Simulation summary

[WC] rutile SnO₂ (P4₂/mnm), -3% uniaxial strain along [110]: computed smallest direct gap = 1.072 eV; vs experiment: unstrained SnO2 (P42/mnm): band gap = 3.6 eV (300 K, optical)
[r²SCAN] monoclinic MgGdSc₂Pt₂ (C2/m): net moment = 1.26 μB/atom
[GGA-PBEsol] BaAlGeF (P4/nmm): lowest optical phonon at the zone centre (negative if imaginary) = 74.67 cm⁻¹
[r²SCAN] monoclinic Cs₂BaCd₂O₄ (C2/m): energy of formation = -1.60 eV/atom
[r²SCAN] triclinic Hg₃MgZn₃Se₇ (P1): mean electron mass = 0.08 m_e
[r²SCAN] monoclinic In₃Ga₃Sb₂P₄ (Cm), +1.6% biaxial strain in the (001) plane: lattice constant a = 15.84 Å, lattice constant b = 4.218 Å, lattice constant c = 9.721 Å, density = 4.895 g/cm³, mean distance to the nearest neighbour = 2.486 Å, shortest distance from Sb to its first shell of neighbours = 2.619 Å
[PET-MAD-S 1.6 (machine-learned potential)] tetragonal BaInGa₃ (I4̄m2), +2% biaxial strain in the (001) plane: volume = 24.8 Å³/atom
[r²SCAN] 3R beta-CuCNS (R3m): volume = 16.9 Å³/atom; vs experiment: CuCNS (Pbca): volume = 16.53 Å³/atom (diffraction)